Simulation summary

compound, symmetry, case, functional, remark, result, measured
Fe1 O6 Pb2 Ta1, #123, -, TPSS, not the ground state, density of states within about 0.2 eV of the Fermi energy 0.254 states/eV per atom; spin polarization around the Fermi energy -51.98 %; largest local spin magnetic moment μ_spin 3.657 μB, "Fe1 O6 Pb2 Ta1 (alloy, R3m): ordered moment 3.08 μB (for Fe, 10 K, neutron powder diffraction)"
Pb1 Se3 Sn1, #127, -, r²SCAN, -, density of states within about 0.2 eV of the Fermi energy 0.273 states/eV per atom, -
C4 Si1 Ta2 V1, #156, on the lattice of Ta2NbSiC4, HSE06, -, density of states within about 0.2 eV of the Fermi energy 0.381 states/eV per atom, -
Ga4Se4TeS, C2/m, on the lattice of Sb4Se4TeS, rev-vdW-DF2, -, density of states within about 0.2 eV of the Fermi energy 0.359 states/eV per atom, -
Ru1 Sb1 Zr1, #157, -, PBEsol, -, density of states within about 0.2 eV of the Fermi energy 0.495 states/eV per atom, -
La3GeN2, I4/mmm, -, r²SCAN, -, density of states within about 0.2 eV of the Fermi energy 0.573 states/eV per atom, -
Ba1 Pd1 Sb2, #63, -, HISS, doubtful, density of states within about 0.2 eV of the Fermi energy 0.280 states/eV per atom, -
Ce2 Cl2 Ge1, #164, at 4 GPa, PBEsol+SOC, -, density of states within about 0.2 eV of the Fermi energy 2.938 states/eV per atom; largest local spin magnetic moment μ_spin 0.737 μB; magnitude of the largest atomic orbital magnetic moment 0.695 μB, -
Au4 Ca3 Sc1, #123, -3% biaxial strain in the (001) plane, r²SCAN-L, -, density of states within about 0.2 eV of the Fermi energy 0.708 states/eV per atom, -
NaSnSb, P63mc, on the lattice of NaGeSb, PBEsol, -, density of states within about 0.2 eV of the Fermi energy 0.108 states/eV per atom, -
Nb1 S1, #187, -, OFR2, -, density of states within about 0.2 eV of the Fermi energy 0.625 states/eV per atom; ⟨vF⟩ 5.560 10⁵ m/s, -
hexagonal WC, #187, -, HSE06, -, density of states within about 0.2 eV of the Fermi energy 0.088 states/eV per atom; GH 323.0 GPa; modulus of elasticity (Hill average) 773.6 GPa; elastic tensor component C11 789.6 GPa; elastic tensor component C12 249.0 GPa; elastic tensor component C13 176.9 GPa, "shear modulus 274 GPa (δ-WC, hexagonal), Young's modulus 696 GPa (simple hexagonal), C11 720 GPa (single crystal, ultrasonic pulse-echo), C12 254 GPa (single crystal, ultrasonic pulse-echo), C13 267 GPa (single crystal)"
Sc6Sn2N, P-3m1, -, r²SCAN+rVV10, -, density of states within about 0.2 eV of the Fermi energy 1.207 states/eV per atom, -
MnSn2, I4/mcm, +2.4% biaxial strain in the (110) plane, r²SCAN, -, density of states within about 0.2 eV of the Fermi energy 0.576 states/eV per atom; spin polarization around the Fermi energy -32.52 %; largest local spin magnetic moment μ_spin 3.763 μB; strain energy Es 7.606 meV/atom; average of the two in-plane principal stresses (tension taken as positive) 2.343 GPa, "unstrained MnSn2 (tetragonal, I4/mcm): ordered moment 2.3 μB (for Mn, neutron diffraction)"
Al6 Cu3 Pt1, #156, -, SCAN, -, density of states within about 0.2 eV of the Fermi energy 0.274 states/eV per atom, -
IrMgIn3, Pm-3m, -, HSE06, -, density of states within about 0.2 eV of the Fermi energy 0.354 states/eV per atom, -